When a free-standing 2D crystal of ordered Hf0.5Zr0.5S2 is calculated with LAK, the calculated energy band gap is 1.70 eV. When wurtzite CdTe is calculated with r2SCAN0, the calculated energy band gap is 2.62 eV. In experiments on CdTe (P63mc), the band gap is 1.47 eV (film, UV-Vis absorption). When NbSTe (space group F-43m) is calculated with PBE, the ρ_calc is 5.551 g/cm^3, the mean NN distance is 2.596 angstrom, the a-axis length is 10.65 angstrom and the average distance from the Nb site to its 3 nearest neighbors is 2.428 angstrom. When Sb5GaN4As2 (space group P31m) (on the lattice of In5GaN4As2) is calculated with PBE, the electronic density of states near the Fermi level (within about 0.4 eV) is 0.482 states/eV per atom. We ran PBE+U on Li4CoTeO6 (space group C2) and found that its a-axis length is 5.244 angstrom, its b is 9.026 angstrom, its c is 5.204 angstrom and its conventional-cell β is 110.5 degrees. When rocksalt HfC is calculated with PBEsol, the volume per atom is 12.2 Å^3/atom. When Sm4Fe5Ni3 (space group P6_3/mmc) is calculated with PBE, the E_form is -0.12 eV/atom. When GaAl3O6 (space group R3) (+1.5% uniaxial strain along [0001]) is calculated with PET-OMAD-S (machine-learned potential), the volume per atom is 8.9 Å^3/atom. When a free-standing 2D crystal of PtSSe (+1.6% biaxial strain in its plane) is calculated with GFN1-xTB (tight binding), the lowest zone-centre optic mode frequency (negative when imaginary) is 172.6 cm-1. When ScFe6Ge6 (space group P6/mmm) (no spin) is calculated with r2SCAN, the volume per atom is 12.9 Å^3/atom. When ScFe6Ge6 (P6/mmm) is measured, the volume is 13.66 Å³/atom (diffraction). When Hf2VCN2 (space group P3m1) is calculated with PET-OMAD-S (machine-learned potential), the incompressibility is 249 GPa. When MgSn3O4 (space group Cm) (+2.4% uniaxial strain along [001]) is calculated with PBE+D3(BJ), the average lateral strain is -0.354 %.